Simulation summary

formula	space group	system	experimental value	functional	result
eulytine (Bi<sub>4</sub>Si<sub>3</sub>O<sub>12</sub>)	-	sodium interstitial	-	the study of a defect (r2SCAN, against HSE06's band edges, with one trapped carrier's self-interaction removed)	defect's formation energy in mid-gap, under the growth that favours it 0.87 eV; mid-gap cost of interstitial Na from its element -0.97 eV
Ta2WSi2N6	Cmcm	-	-	r²SCAN	formation energy -0.9 eV per atom
Bi2Sc3Zr3N4	Pnnm	-	-	r²SCAN	density 7.77 g/cm³; energy above competing phases 204 meV/atom; cohesive energy 5.84 eV/atom; states at Fermi level 0.50 per eV per atom
cubic vanadium chromium carbide (V<sub>3</sub>Cr<sub>3</sub>C)	Fd-3m	-	-	r²SCAN	volume 11 Å³ per atom
orthorhombic calcium magnesium titanium oxide (CaMgTiO<sub>4</sub>)	Pnma	-	-	r²SCAN	magnetic moment 0.0 μB per atom
trigonal CsRb<sub>2</sub>NaW<sub>2</sub>S<sub>8</sub>	P-3m1	-	-	HSE06+D3	magnetic moment 0.0 μB per atom
cubic Ca<sub>2</sub>HgSn intermetallic	Fm-3m	-	-	r2SCAN+rVV10	volume 27 Å³ per atom
BiCuS	P1	(001) surface	-	the study of adsorption in HSE06+D4 (starting from r2SCAN's structures)	adsorption energy of HCOO by HSE06+D4 -0.86 eV
cubic molybdenum zinc germanide (Mo<sub>2</sub>Zn<sub>3</sub>Ge)	P4<sub>1</sub>32	-	-	r²SCAN	density 9.13 g/cm³; energy above competing phases 198 meV/atom; cohesive energy 3.16 eV/atom; states at Fermi level 0.55 per eV per atom
cubic thorium nitride (Th<sub>3</sub>N<sub>4</sub>)	I-43d	-	Th3N4 (R-3m): volume = 16.94 Å³/atom (diffraction)	HSE	volume 16 Å³ per atom
orthorhombic potassium titanium sulfide (K<sub>3</sub>TiS<sub>3</sub>)	Cmce	(100) surface plane	-	r²SCAN	ionization energy 2.0 eV
triclinic magnesium beryllium indium sulfide (Mg<sub>7</sub>Be<sub>8</sub>InS<sub>16</sub>)	P1	-	-	r2SCANh	calculated band gap 1.5 eV
tetragonal LiBS<sub>2</sub>	I-42d	-	-	r²SCAN	density 2.30 g/cm³; energy above competing phases 3 meV/atom; cohesive energy 4.34 eV/atom
BaCa5YBi2AlO6	Cmcm	-	-	HSE	calculated least direct gap 1.74 eV
monoclinic lanthanum tantalum rhenium oxide (La<sub>12</sub>Ta<sub>3</sub>ReO<sub>28</sub>)	Pm	-	-	r2SCANh	calculated band gap 1.6 eV
orthorhombic cesium calcium oxide (Cs<sub>2</sub>CaO<sub>2</sub>)	Ibam	(211) surface plane	-	r2SCAN+rVV10	surface energy 0.5 J/m²
monoclinic Co<sub>2</sub>NiPt<sub>3</sub> intermetallic	P2<sub>1</sub>/m	(201) surface plane	-	r²SCAN	work function 5.0 eV
monoclinic calcium hafnium tungsten nitride (CaHfW<sub>2</sub>N<sub>6</sub>)	C2/c	(110) surface plane	-	r²SCAN	surface energy 1.1 J/m²
trigonal magnesium titanium nitride (MgTi<sub>2</sub>N<sub>3</sub>)	P-3m1	-	-	GGA-PBEsol	shear modulus 180 GPa; Young's modulus 432 GPa
cubic lanthanum copper nickel oxide (LaCu<sub>3</sub>Ni<sub>4</sub>O<sub>12</sub>)	Im-3	-	-	r²SCAN	magnetic moment 0.2 μB per atom
monoclinic Cd<sub>3</sub>AsI<sub>2</sub>Br	Pm	-	-	r2SCAN+rVV10	bulk modulus 17 GPa
nickelphosphide (Ni<sub>3</sub>P)	-	-	density = 7.7 g/cm³ (Fe3P type, 298 K)	r²SCAN	density 8.08 g/cm³; energy above competing phases -16 meV/atom; cohesive energy 4.77 eV/atom; states at Fermi level 0.54 per eV per atom
monoclinic Hf<sub>2</sub>O<sub>3</sub>Se	P2<sub>1</sub>/c	-	-	r²SCAN	calculated band gap 2.3 eV
monoclinic Ba<sub>5</sub>O(O<sub>2</sub>)<sub>4</sub>	C2/m	-	-	HSE	formation energy -2.0 eV per atom
monoclinic In<sub>3</sub>Ga<sub>3</sub>As<sub>2</sub>Se<sub>6</sub>	Pm	-	-	r2SCAN+rVV10	formation energy -0.6 eV per atom
trigonal FePd<sub>2</sub> intermetallic	P-3m1	-	-	r²SCAN	magnetic moment 1.3 μB per atom
rhombohedral samarium copper oxide (SmCuO<sub>2</sub>)	R-3m	-	-	r²SCAN	hole self-trapping energy 0.33 eV; depth of the self-trapped hole's level 1.02 eV
rhombohedral calcium magnesium nickel telluride (Ca<sub>2</sub>Mg<sub>7</sub>NiTe<sub>9</sub>)	R3m	-	-	r2SCAN+rVV10	bulk modulus 52 GPa
orthorhombic PrPtGa<sub>2</sub> intermetallic	Cmcm	-	-	r²SCAN	density 9.87 g/cm³; energy above competing phases 45 meV/atom; states at Fermi level 0.38 per eV per atom
tetragonal iron boride (Fe<sub>3</sub>B<sub>2</sub>)	P4/mbm	-	-	r²SCAN	largest atomic moment 2.68 μB; magnetisation 1.90 T; size of the spin polarisation at Fermi level 32 %; lead of parallel spins over the best other order 126 meV per magnetic atom
orthorhombic potassium tin oxide (K<sub>2</sub>Sn<sub>2</sub>O<sub>3</sub>)	Pmna	-	K2Sn2O3 (R-3m): volume = 21.28 Å³/atom (diffraction)	r2SCAN+rVV10	volume 21 Å³ per atom
monoclinic barium tin oxide (Ba<sub>6</sub>SnO<sub>2</sub>)	C2/m	(11-1) surface plane	-	r2SCAN+rVV10	surface energy 0.4 J/m²